DFT results

tetragonal GaVO4 in I-4 by SCAN -> calculated VBM–CBM gap 3.83 eV
BeZnGe2N4 in I-4 by M06-SX -> calculated VBM–CBM gap 4.34 eV
monoclinic In5GaAsPSb4 in Cm, +1% uniaxial strain along [100] by DFT-LDA -> total energy per atom referenced to zero strain 0.483 meV per atom, applied uniaxial stress (σ > 0 for tension) 0.518 GPa
rhombohedral Zn7S5Te2 in R3m by DFT-LDA (remark: doubtful: the gap is so narrow that the bands may be crossed or inverted) -> calculated VBM–CBM gap 0.04 eV
tetragonal Fe3Cu4Ga in P4/mmm by optB86b-vdW+SOC -> magnetization M 0.88 Bohr magnetons per atom
cubic BNbO4 in F-43m, +1% biaxial strain in the (001) plane by SevenNet-0 (machine-learned potential) -> V/N 18.8 Å^3/atom; vs experimental value: unstrained BNbO4 (I41/amd): volume 8.81 Å³/atom (diffraction)
monoclinic Na2Ag3Br5 in C2/m by DFT (PBEsol) -> static ε_r 10.6
rhombohedral Na3TeO3F3 in R3 by DFT (PBEsol) (remark: doubtful) -> hole effective mass m_h* harmonically averaged over directions 5.681 m_e